DFT results

Calculations on Cs2BaS2 [Ibam] with r2SCAN+rVV10 yield a crystallographic density D_x of 3.62 g cm⁻³, a decomposition energy (negative if stable) of 147 meV atom⁻¹ and a cohesive energy per atom of 3.59 eV atom⁻¹. Calculations on MnFe2SiN4 [I-42m] with r²SCAN yield a volume of 10.8 Å^3/atom. Experimentally, Se (P21/c) has a volume of 28.47 Å³/atom (173 K, diffraction). With GGA-PBE, we obtain for selenium (Se) [R-3m] a volume of 25.9 Å^3/atom. Calculations on RbHgCl3 [C2/m] with r2SCAN+rVV10 yield a volume of 29.2 Å^3/atom. Calculations on ScTiO3 [R3c] with r²SCAN yield a formation energy per atom of -3.46 eV atom⁻¹. Calculations on iron(II) chromate (FeCrO4) [I-4] with r2SCAN+U yield a formation energy per atom of -1.61 eV atom⁻¹. Calculations on Pb2HgF6 [P-62m] with r²SCAN yield a crystallographic density D_x of 9.33 g cm⁻³, a decomposition energy (negative if stable) of 15 meV atom⁻¹ and a cohesive energy per atom of 3.49 eV atom⁻¹. With r2SCAN, by a search for non-collinear orders, we obtain for Co3GaSn2 [P6/mmm] a M_tot (noncollinear) of 0.00 μB per formula unit.